Computed values

crystal & symmetry & lab value & theory & atomic volume [Å3/atom] \\
\hline
Sb3Te2Se2 & C2/m & - & PET-OMAD-S (machine-learned potential) & 29.6 \\
IrRh$_{3}$P$_{8}$ & #1 & - & hybrid DFT (HSE06) & 14.8 \\
WP & #187 & WP (Pnma): volume 14.39 Å³/atom (diffraction) & mBEEF & 14.1 \\
Ti$_{4}$MnFe$_{2}$Pd & #123 & - & DFT-PBEsol & 13.2 \\